Crystal	Space group	Case	Theory	Remark	Result	measured
InGaCdO₄	#160	in the InGaZnO₄ lattice	PBEsol	-	lowest optical phonon frequency at Γ (imaginary shown as negative) 49.44 cm^-1	-
orthorhombic PtGe	-	-	r²SCAN	doubtful: it includes the strain energy of another functional's geometry	ΔE_f -0.48 eV per atom	formation enthalpy = -91 kJ/mol (by direct synthesis calorimetry)
CaZnO₂	#166	38% unlike-species pairs, R3̄m ordering	r²SCAN	-	volumetric mass density 4.937 g/cm^3; average nearest-neighbor distance ⟨d_NN⟩ 2.238 Å; a 3.225 Å; c lattice constant 61.60 Å	-
TaNb₂VO₁₀	#6	+2% [010] uniaxial strain, lateral dimensions fixed	PBEsol	-	effective mass of electrons 1.89 m_e	-